Calculated properties

When InAl2As3 (Cc) is calculated with r2SCAN+rVV10, the modulus of elasticity in shear is 39 GPa and the E is 98 GPa.
We ran r²SCAN on Fe$_{8}$Co$_{2}$Ge (C2/m) and found that its average volume per atom is 12 Å³/atom.
When BaCoSi$_{2}$ (Cmcm) (no spin) is calculated with r²SCAN, the density ρ is 5.19 g/cm^3, the atomization energy per atom is 4.23 eV/atom and the electronic density of states at the Fermi level N(E$_{F}$) is 0.582 per eV per atom.
When suzukiite (BaVSi$_{2}$O$_{7}$) is calculated with r2SCAN+U, the stabilisation energy of spiral magnetic order with respect to the lowest-energy collinear order is 0.0 meV per magnetic atom, the fractional lowering of the spin-twist energy by competing exchange is 100 %, the deviation from collinearity of the nearest mutually rotated spins in the spin spiral is 0.00 ° and the magnitude of the spin-spiral wave vector q is 0 ° per nm.
When a (112) slab of TaFeGe (Pnma) (no spin) is calculated with GGA-PBEsol, the E$_{vac}$ − E$_{F}$ is 4.7 eV.
We ran r²SCAN on Heusler Co$_{2}$MnGa and found that its net spin moment is 1.1 Bohr magnetons per atom. In the lab, it shows a saturation moment per atom of 1.012 μB (L21 full Heusler (Cu2MnAl type), magnetometry).
When ordered Hg$_{0.5}$Zn$_{0.5}$S (R3m) is calculated with HSE06, the theoretical band gap is 1.4 eV.
We ran r²SCAN on YMgCo2Ni2 (Imm2) and found that its maximum local moment m$_{max}$ is 1.63 μ_B, its μ$_{0M}$ is 0.46 T, its magnitude of the spin polarization at the Fermi level is 14 % and its ferromagnetic stabilization energy relative to the lowest competing magnetic order is 33 meV per magnetic atom.
We ran GW (G0W0 from HSE06) on α-NbO$_{2}$ (I4$_{1}$/a) and found that its theoretical band gap is 1.8 eV. As measured, it has a band gap of 0.88 eV.
We ran r²SCAN on the (001) surface of Sm2PtGe2 (C2/m) and found that its surface energy per unit area is 1.0 J/m2.
We ran r²SCAN on the (11-21) surface of Ti3NbAl2 (P-3m1) and found that its E$_{vac}$ − E$_{F}$ is 3.9 eV.
We ran HSE06 on ScWN$_{3}$ (R3c) and found that its theoretical minimum vertical gap between the valence and conduction bands is 2.51 eV and its theoretical E$_{g}$ (with SOC) is 2.34 eV.
When KPtBi$_{2}$ (R3m) is calculated with r²SCAN, the modulus of elasticity in shear is 12 GPa and the E is 32 GPa.
When TiMoN$_{2}$ (Pmmn) is calculated with r²SCAN (remark: the crystal is unstable), the energy released on O$_{2}$ uptake is 8.19 eV per molecule.
We ran r²SCAN on Fe3Pt4Cu (P4/mmm) and found that its bulk modulus B$_{0}$ is 216 GPa.
When V$_{2}$OF$_{8}$ (P2/c) is calculated with r2SCAN+U, the net spin moment is 0.0 Bohr magnetons per atom.
We ran r2SCAN+rVV10 on a (011) slab of MgCoNi (Amm2) and found that its surface energy per unit area is 1.8 J/m2.
When a (210) slab of MoCoAs (Pnma) is calculated with r²SCAN, the surface energy per unit area is 1.6 J/m2.
When Ca$_{6}$ZrS$_{8}$ (Fm$\bar{3}$m) is calculated with HSE06, the theoretical band gap is 3.1 eV.
We ran r²SCAN on a (331) slab of TiVW$_{2}$ (Fm$\bar{3}$m) and found that its surface energy per unit area is 2.9 J/m2.
We ran r2SCAN+rVV10 on the (100) surface of In2Te2S (Imm2) and found that its surface energy per unit area is 0.5 J/m2.
We ran GGA-PBEsol on ordered V$_{3}$Sn$_{0.5}$Si$_{0.5}$ (Pm$\bar{3}$) and found that its average volume per atom is 14 Å³/atom.
We ran r²SCAN on tetragonal scheelite BiVO4 (I41/a) and found that its bulk modulus B$_{0}$ is 138 GPa. Measurements on BiVO4 (C2/c) find a bulk modulus of 150 GPa.
When MgZn7O8 (Cm) is calculated with r²SCAN, the net spin moment is 0.0 Bohr magnetons per atom.
We ran GGA-PBEsol on the (010) surface of MnCoCuGe2 (Pmma) and found that its surface energy per unit area is 1.6 J/m2.
We ran r²SCAN on Ba$_{2}$Ru$_{3}$O$_{10}$ (C2/m) and found that its ΔH$_{f}$ is -1.7 eV/atom.
When ZrTaN (P4/nmm) is calculated with a Pourbaix diagram (r2SCAN, with tabulated energies of ions and oxides), the fraction of atoms, not counting oxygen and hydrogen, that pass into solution or the gas phase at pH 0 and a potential of 0 V is 33 %, the Pilling–Bedworth ratio for the O-containing solids formed at pH 0 and 0 V is 1.8 and the thermodynamic driving force for aqueous decomposition at pH 0 and a potential of 0 V is 2.50 eV/atom.
When Ta$_{2}$Ga (I4/mcm) is calculated with r²SCAN, the ΔH$_{f}$ is -0.3 eV/atom.
We ran HSE06 on CuMg$_{2}$V$_{2}$O$_{8}$ (P2$_{1}$/c) and found that its theoretical band gap is 3.6 eV.
We ran PBEsol+DMFT at 600 K with a fixed double counting, paramagnetic on MnGaB (Cmcm) (double counting: fixed, bands: pbesol, kelvin: 600) and found that its gap in the paramagnetic DMFT spectral function is 0.0 eV, its mass renormalisation factor within DMFT is 4.00, its DMFT-calculated electronic heat capacity coefficient per f.u. is 39.3 mJ/(mol K²), its largest PM-state long-lived site magnetic moment along one axis calculated with DMFT is 1.50 μ_B and its largest equal-time local moment along one axis in DMFT is 2.45 μ_B.
When Sr$_{6}$BiO$_{8}$ (Fm$\bar{3}$m) is calculated with r²SCAN, the modulus of elasticity in shear is 51 GPa and the E is 128 GPa.
When ScBC (P63/mmc) is calculated with r²SCAN, the average volume per atom is 9 Å³/atom.